Computed values

r2SCAN+U run on RbLiFe2O4 (space group P21/c, No. 14) finished: highest magnetic moment on any atom = 3.67 Bohr magnetons, volume magnetization μ_0M = 0.00 T, FM stabilisation energy against the most favourable competing order = -308 meV per magnetic atom
r2SCAN run on Rh3O5(OH) (space group Pmn21, No. 31) (remark: the magnetic order is undecided) finished: highest magnetic moment on any atom = 0.32 Bohr magnetons, volume magnetization μ_0M = 0.24 T, modulus of the electron spin polarization P(E_F) = 5 %, FM stabilisation energy against the most favourable competing order = 1 meV per magnetic atom
r2SCAN+U run on BaYNiO4 (space group Cmcm) (remark: the magnetic order is undecided) finished: highest magnetic moment on any atom = 1.26 Bohr magnetons, volume magnetization μ_0M = 0.13 T, modulus of the electron spin polarization P(E_F) = 100 %, FM stabilisation energy against the most favourable competing order = 2 meV per magnetic atom
r2SCAN run on Cr2TeSe (space group P-6m2) finished: highest magnetic moment on any atom = 3.76 Bohr magnetons, volume magnetization μ_0M = 1.08 T, modulus of the electron spin polarization P(E_F) = 100 %, FM stabilisation energy against the most favourable competing order = 58 meV per magnetic atom
r2SCAN run on Ti2VCoZnSi (space group Cmcm, No. 63) (remark: the magnetic order is undecided) finished: highest magnetic moment on any atom = 1.49 Bohr magnetons, volume magnetization μ_0M = 0.02 T, modulus of the electron spin polarization P(E_F) = 1 %, FM stabilisation energy against the most favourable competing order = -11 meV per magnetic atom
PBEsol run on Mn2Ga (space group I4/mmm, No. 139) (remark: the magnetic order is undecided) finished: highest magnetic moment on any atom = 0.62 Bohr magnetons, volume magnetization μ_0M = 0.00 T, modulus of the electron spin polarization P(E_F) = 0.00 %, FM stabilisation energy against the most favourable competing order = -4 meV per magnetic atom; vs measured: Mn2Ga (phase not stated): saturation magnetisation 0.59 T (298 K)
r2SCAN+rVV10 run on In2VAsSe6 (space group P21/m, No. 11) (remark: the magnetic order is undecided) finished: highest magnetic moment on any atom = 1.78 Bohr magnetons, volume magnetization μ_0M = 0.09 T, modulus of the electron spin polarization P(E_F) = 77 %, FM stabilisation energy against the most favourable competing order = 1 meV per magnetic atom
r2SCAN+U run on NiFe2O4 (space group I212121, No. 24) finished: highest magnetic moment on any atom = 3.96 Bohr magnetons, volume magnetization μ_0M = 0.00 T, FM stabilisation energy against the most favourable competing order = -192.9 meV per magnetic atom; vs measured: NiFe2O4 (inverse spinel, Fd-3m): ordered moment 4.73 μB (for Fe, octahedral B site, neutron diffraction); NiFe2O4 (spinel, Fd-3m): saturation magnetisation 0.34 T (298 K)
r2SCAN+rVV10 run on Co2NbMoS6 (space group C2/m, No. 12) finished: highest magnetic moment on any atom = 2.11 Bohr magnetons, volume magnetization μ_0M = 0.00 T, modulus of the electron spin polarization P(E_F) = 0.00 %, FM stabilisation energy against the most favourable competing order = -53 meV per magnetic atom
r2SCANh run on MgScHfTiO6 (space group R3, No. 146) finished: highest magnetic moment on any atom = 0.64 Bohr magnetons, volume magnetization μ_0M = 0.00 T, FM stabilisation energy against the most favourable competing order = -2 meV per magnetic atom
r2SCAN run on Sr5V6O18 (space group Pmmm, No. 47) finished: highest magnetic moment on any atom = 0.49 Bohr magnetons, volume magnetization μ_0M = 0.00 T, modulus of the electron spin polarization P(E_F) = 0.00 %, FM stabilisation energy against the most favourable competing order = -5 meV per magnetic atom
r2SCAN+rVV10 run on KFeSeS (space group Cc, No. 9) finished: highest magnetic moment on any atom = 3.23 Bohr magnetons, volume magnetization μ_0M = 0.00 T
r2SCAN+U run on CaNiO2 (space group R-3m, No. 166) finished: highest magnetic moment on any atom = 1.70 Bohr magnetons, volume magnetization μ_0M = 0.00 T, FM stabilisation energy against the most favourable competing order = -1 meV per magnetic atom
r2SCAN run on Fe9Sn (space group C2/m, No. 12) finished: highest magnetic moment on any atom = 2.84 Bohr magnetons, volume magnetization μ_0M = 2.19 T, modulus of the electron spin polarization P(E_F) = 46 %, FM stabilisation energy against the most favourable competing order = 37 meV per magnetic atom
r2SCAN+U run on CoGa2O5 (space group R-3m, No. 166) finished: highest magnetic moment on any atom = 1.17 Bohr magnetons, volume magnetization μ_0M = 0.00 T, FM stabilisation energy against the most favourable competing order = -6 meV per magnetic atom
r2SCAN run on ThFe2SiC (space group Cmcm, No. 63) finished: highest magnetic moment on any atom = 2.26 Bohr magnetons, volume magnetization μ_0M = 0.00 T, modulus of the electron spin polarization P(E_F) = 0.00 %, FM stabilisation energy against the most favourable competing order = -151 meV per magnetic atom
r2SCAN run on TiCu3Au2 (space group Pmm2, No. 25) finished: highest magnetic moment on any atom = 0.73 Bohr magnetons, volume magnetization μ_0M = 0.04 T, modulus of the electron spin polarization P(E_F) = 8 %, FM stabilisation energy against the most favourable competing order = -8 meV per magnetic atom
r2SCAN+U run on Fe3SnO5F3 (space group Pm, No. 6) finished: highest magnetic moment on any atom = 3.98 Bohr magnetons, volume magnetization μ_0M = 0.43 T, FM stabilisation energy against the most favourable competing order = -143 meV per magnetic atom
r2SCAN run on AgCrS2 (space group P63mc) finished: highest magnetic moment on any atom = 2.77 Bohr magnetons, volume magnetization μ_0M = 0.00 T, FM stabilisation energy against the most favourable competing order = -4 meV per magnetic atom; vs measured: AgCrS2 (R3m): ordered moment 2.66 μB (for Cr, 1.5 K, neutron powder diffraction)
r2SCAN+U+rVV10 run on BiTiO3 (space group P4mm) finished: highest magnetic moment on any atom = 0.56 Bohr magnetons, volume magnetization μ_0M = 0.16 T, modulus of the electron spin polarization P(E_F) = 74 %, FM stabilisation energy against the most favourable competing order = 4 meV per magnetic atom
r2SCAN+U run on NiTiSiO5 (space group Pnma, No. 62) finished: highest magnetic moment on any atom = 1.70 Bohr magnetons, volume magnetization μ_0M = 0.00 T, FM stabilisation energy against the most favourable competing order = -2 meV per magnetic atom
r2SCAN run on Ti3Ta3Mn6Ge5Si (space group P-62m, No. 189) finished: highest magnetic moment on any atom = 3.11 Bohr magnetons, volume magnetization μ_0M = 0.00 T, modulus of the electron spin polarization P(E_F) = 0.00 %, FM stabilisation energy against the most favourable competing order = -5 meV per magnetic atom
r2SCAN run on Cr3Ti2S6 (space group R-3) finished: highest magnetic moment on any atom = 3.04 Bohr magnetons, volume magnetization μ_0M = 0.72 T, modulus of the electron spin polarization P(E_F) = 23 %, FM stabilisation energy against the most favourable competing order = 21 meV per magnetic atom
r2SCAN+rVV10 run on Ga3CrTe6 (space group P-1, No. 2) finished: highest magnetic moment on any atom = 3.26 Bohr magnetons, volume magnetization μ_0M = 0.00 T, FM stabilisation energy against the most favourable competing order = -9 meV per magnetic atom
r2SCAN+U run on V2MoO5 (space group C2/m, No. 12) (remark: the magnetic order is undecided) finished: highest magnetic moment on any atom = 1.51 Bohr magnetons, volume magnetization μ_0M = 0.00 T, modulus of the electron spin polarization P(E_F) = 0.00 %, FM stabilisation energy against the most favourable competing order = -5 meV per magnetic atom
r2SCAN run on ZnNbF6 (space group P21/c, No. 14) (remark: the magnetic order is undecided) finished: highest magnetic moment on any atom = 0.49 Bohr magnetons, volume magnetization μ_0M = 0.10 T, FM stabilisation energy against the most favourable competing order = 0.0 meV per magnetic atom
r2SCAN run on ReMn3Al2Ge2 (space group P-4m2) finished: highest magnetic moment on any atom = 3.39 Bohr magnetons, volume magnetization μ_0M = 0.17 T, modulus of the electron spin polarization P(E_F) = 6 %, FM stabilisation energy against the most favourable competing order = -38 meV per magnetic atom
r2SCAN run on Nb2V5O10 (space group P-1) finished: highest magnetic moment on any atom = 1.93 Bohr magnetons, volume magnetization μ_0M = 0.00 T, FM stabilisation energy against the most favourable competing order = -253 meV per magnetic atom
r2SCAN run on Co2NbSi (space group Pnma, No. 62) finished: highest magnetic moment on any atom = 0.72 Bohr magnetons, volume magnetization μ_0M = 0.00 T, modulus of the electron spin polarization P(E_F) = 0.00 %, FM stabilisation energy against the most favourable competing order = -6 meV per magnetic atom
r2SCAN run on Mn3MoN4 (space group P-43m, No. 215) finished: highest magnetic moment on any atom = 3.66 Bohr magnetons, volume magnetization μ_0M = 0.00 T, FM stabilisation energy against the most favourable competing order = -393 meV per magnetic atom
r2SCAN run on Sr2Bi3RuO12 (space group C2) finished: highest magnetic moment on any atom = 1.46 Bohr magnetons, volume magnetization μ_0M = 0.00 T, FM stabilisation energy against the most favourable competing order = -51 meV per magnetic atom
r2SCAN+rVV10 run on La2FeTe4 (space group Fd-3m, No. 227) finished: highest magnetic moment on any atom = 3.44 Bohr magnetons, volume magnetization μ_0M = 0.18 T, modulus of the electron spin polarization P(E_F) = 43 %, FM stabilisation energy against the most favourable competing order = 8 meV per magnetic atom